First-principles data

| Crystal | Symmetry | System | experimental value | Method | Result |
|---|---|---|---|---|---|
| Hf2VC2 | R-3m | - | - | PET-OMat-S (machine-learned potential) | GH 75.33 GPa; polycrystalline Young's modulus (Hill) 198.2 GPa; C11 364.8 GPa; C12 92.65 GPa; C13 82.98 GPa; C33 363.2 GPa |
| RhRu | P-6m2 | - | - | PBEsol | electrical resistivity at 300 K 9 μΩ·cm |
| titanium (Ti) | P6/mmm | uniaxially strained by -1.5% along [0001] | - | LDA | lowest q = 0 optical phonon frequency ν_opt (minus sign if imaginary) 144.1 cm⁻¹ |
| CuBiS2 | Pnma | at 1.5 GPa | CuBiS2 (Pnma) at ambient pressure: thermal conductivity = 0.5 W/(m K) (300 K) | PBEsol | lowest q = 0 optical phonon frequency ν_opt (minus sign if imaginary) 24.42 cm⁻¹; isotropic average of the lattice thermal conductivity tensor at room temperature 2.930 W/m-K; orientation-averaged phonon thermal conductivity at room temperature for isotopically pure material 2.937 W/m-K |
| PdAgAl2 | P4/mmm | - | - | PBEsol | atomic volume 15 Å³ per atom |
| GaHfMo | I4mm | - | - | LDA | atomic volume 16 Å³ per atom |
| CdHg2ZnTeS3 | Amm2 | +2.25% shear strain between [010] and [001] | - | HSE06 | theoretical electronic band gap 0.9 eV |
| ordered Hf0.75Ti0.25S2 | R-3m | - | - | PBEsol | GH 31.32 GPa; polycrystalline Young's modulus (Hill) 76.92 GPa; highest Gamma-point phonon wavenumber of the calculated cell 336.3 cm⁻¹; Poisson's ratio (Hill) 0.228; polycrystalline longitudinal sound velocity 4.026 km s⁻¹; transverse acoustic velocity vT in polycrystalline form 2.390 km s⁻¹ |